First-principles data

| Compound | Space group | Case | expt. | Theory | Result |
|---|---|---|---|---|---|
| Zn2GeSiN4 | No. 121 | - | - | HSE | calculated minimum vertical band gap 3.290 eV; hole conductivity effective mass (directional harmonic mean) 1.219 m_0 |
| ordered Sc0.75In0.25N | No. 139 | - | - | r²SCAN | mean atomic volume 12 Å^3/atom |
| Mo2Ru3Ag2Rh | Amm2 | - | - | r²SCAN | λ_e-ph 0.528; electronic MFP λ_e (T = 300 K) 4.748 nm |
| AuIrHf4 | No. 123 | +2% uniaxial deformation along [001] | - | DFT-LDA | near-Fermi-level density of states (DOS, window half-width ≈ 0.2 eV) 0.513 states/eV per atom; ΔE vs. the undeformed cell 2.391 meV atom⁻¹; axial stress under uniaxial loading (tensile positive) 2.108 GPa |
| SnGeS4 | Cmmm | - | - | DFT-LDA | formation energy from the elements -0.2 eV per atom |
| Na2H2ClF3 | No. 6 | +3% isotropic strain within the (001) plane | - | HSE | calculated minimum vertical band gap 6.258 eV; ΔE vs. the undeformed cell 2.954 meV atom⁻¹; ⟨σ_∥⟩ (tension positive) 1.015 GPa |
| Hg5SeTe4 | R3m | - | - | GGA-PBEsol | lowest Γ-point phonon frequency excluding acoustic modes (imaginary reported as negative) 15.86 1/cm |
| bcc tungsten | - | +0.75% uniaxial deformation along [110] | - | HSE | near-Fermi-level density of states (DOS, window half-width ≈ 0.2 eV) 0.300 states/eV per atom; ⟨v_F⟩ 9.923 10⁵ m/s |
| low-cristobalite gallium phosphate | - | - | volume = 13.89 Å³/atom (diffraction) | MACE-MPA-0 (machine-learned potential) | mean atomic volume 16 Å^3/atom |
| PtCoO2 | R-3m | - | - | GGA-PBEsol | near-Fermi-level density of states (DOS, window half-width ≈ 0.2 eV) 0.176 states/eV per atom; ⟨v_F⟩ 6.277 10⁵ m/s; direction-averaged ω_p 4.610 eV; in-plane Drude plasma frequency 5.645 eV; bulk resistivity × MFP, directional mean 20.86 10⁻¹⁶ Ω m²; (ρλ)_ab 13.91 10⁻¹⁶ Ω m² |
| ZrHf3O | No. 221 | - | - | GGA-PBEsol | direction-averaged ω_p 4.866 eV; bulk resistivity × MFP, directional mean 10.65 10⁻¹⁶ Ω m²; Poisson's ratio (Voigt–Reuss–Hill average) 0.271; v_L (polycrystal) 4.579 km/s; transverse acoustic velocity v_T in polycrystalline form 2.568 km/s; Debye temperature from elastic constants 325.9 K |
| CaZnAsF | P4/nmm | - | - | DD-RSH-CAM | calculated E_gap 2.4 eV |